DFT results

## AlBAsSb (R3m), +1.5% biaxial strain in the (0001) plane, other dimensions held
PW91 results
near-Fermi-level density of states (DOS, window half-width ≈ 0.2 eV): 0.136 states/eV per atom

## hexagonal Al₄B₄N₄As₃P (P-6m2), +3% (0001) biaxial strain
PBE+D3(BJ) results
lattice strain Δd/d0 of the (0001) planes: -0.531 %

## trigonal Cd₆S₅Se (P3m1), -0.8% (10-10) biaxial strain
Stillinger-Weber (force field) results
strain-induced change in total energy: 1.319 meV/atom
mean in-plane stress σ∥ (positive = tensile): -1.050 GPa

## cubic Sr₂SnPbO₆ (Fm-3m)
r²SCAN results
remark: doubtful
hole effective mass (harmonic mean over directions): 1.075 m0

## Ba2ZrSnO6 (P4/mmm), +1% biaxial strain in the (001) plane
GGA-PBEsol results
lattice constant a: 4.216 Å
cell length c: 8.233 Å
ρ: 6.587 g/cm3
average nearest-neighbor distance ⟨dNN⟩: 2.249 Å
shortest Sn–neighbor distance in the first coordination shell: 2.040 Å
distance from tin to the furthest atom in its first coordination sphere: 2.108 Å

## trigonal CrMnTe₂ (P-3m1)
GGA-PBE results
calculated band gap Eg: 0.0 eV

## trigonal ordered Ge₀.₂₅Si₀.₇₅O₂ (P312)
GGA-PBEsol results
ρ: 2.415 g/cm3
average nearest-neighbor distance ⟨dNN⟩: 1.626 Å
lattice constant a: 5.083 Å
cell length c: 17.51 Å

## Tl-2201 (Tl-2201) (I4/mmm), +2.25% (100) biaxial strain
DFT-LDA results
calculated band gap Eg: 0.0 eV

## trigonal WTa₃Se₂Te₆ (P3m1)
DFT-LDA results
remark: doubtful
near-Fermi-level density of states (DOS, window half-width ≈ 0.4 eV): 0.614 states/eV per atom

## orthorhombic MoMn₅Ir₂ (Amm2), +0.8% (010) biaxial strain
GGA-PBEsol results
lattice constant a: 4.125 Å
length of lattice vector b: 5.189 Å
cell length c: 9.068 Å
ρ: 12.92 g/cm3
average nearest-neighbor distance ⟨dNN⟩: 2.474 Å
shortest Mn–neighbor distance in the first coordination shell: 2.435 Å

## Ruddlesden-Popper Sr₂ZrO₄ (I4/mmm), -2.4% uniaxial deformation along [001]
rigid-ion Morse (force field) results
strain-induced change in total energy: 5.881 meV/atom
uniaxial normal stress (compression negative): -5.075 GPa

## monoclinic Ca₂Ag₃Ga₃ (Pm), -3% (010) biaxial strain
GGA-PBEsol results
near-Fermi-level density of states (DOS, window half-width ≈ 0.2 eV): 0.469 states/eV per atom

## monoclinic AgAl₇ (C2/m), 3 GPa
GGA-PBEsol results
lattice constant a: 9.763 Å
length of lattice vector b: 5.637 Å
cell length c: 4.843 Å
ρ: 3.913 g/cm3
average nearest-neighbor distance ⟨dNN⟩: 2.794 Å
mean bond length between the Ag site and its 12 nearest neighbours: 2.814 Å

## cubic TaPtSi (F-43m)
MACE-MPA-0 (machine-learned potential) results
frequency of the lowest Γ-point optical mode (negative values denote imaginary frequencies): 151.5 1/cm

## normal spinel magnesium aluminate, -1.5% (001) biaxial strain, out-of-plane dimension fixed
GGA-PBEsol results
strain-induced change in total energy: 6.250 meV/atom
mean in-plane stress σ∥ (positive = tensile): -6.747 GPa

## orthorhombic CoCuGaSb (Pmc2₁), +2% (001) biaxial strain, out-of-plane dimension fixed
GGA-PBEsol results
near-Fermi-level density of states (DOS, window half-width ≈ 0.2 eV): 0.367 states/eV per atom
strain-induced change in total energy: 8.309 meV/atom
mean in-plane stress σ∥ (positive = tensile): 4.157 GPa

## monoclinic TaSbO₅ (P2/m)
r²SCAN results
cell volume per atom: 14 Å3/atom

## orthorhombic Hf₃NbO₈ (Pmm2)
GGA-PBE results
remark: doubtful: it includes the strain energy of another functional's geometry
formation energy from the elements: -3.2 eV/atom

## TiNbAl6 (C2/m), -2% biaxial strain in the (100) plane
WC results
near-Fermi-level density of states (DOS, window half-width ≈ 0.2 eV): 0.292 states/eV per atom

## orthorhombic LiLaMgP₂ (Pmmm)
WC results
remark: doubtful: it includes the strain energy of another functional's geometry
formation energy from the elements: -0.9 eV/atom

## c-zirconia
r²SCAN+rVV10 results
calculated direct gap Eg,dir: 4.241 eV
expt.: ZrO2 (monoclinic, P21/c): smallest direct gap = 5.3 eV (electron energy loss spectroscopy)

## trigonal BiSbTe₃ (P3m1), 1 GPa
HSE06@PBE results
calculated band gap Eg: 0.4 eV

## rhombohedral bismuth chromite (BiCrO₃) (R32), -3% axial strain along [0001] at fixed cross-section
PBE0 results
calculated band gap Eg: 2.8 eV
expt.: unstrained BiCrO3 (monoclinic distorted perovskite, C2/c): band gap = 1.4 eV (powder, soft X-ray emission and absorption)

## SiO2 (P6222)
PBE+D3 results
cell volume per atom: 14 Å3/atom
expt.: volume = 13.23 Å³/atom (diffraction)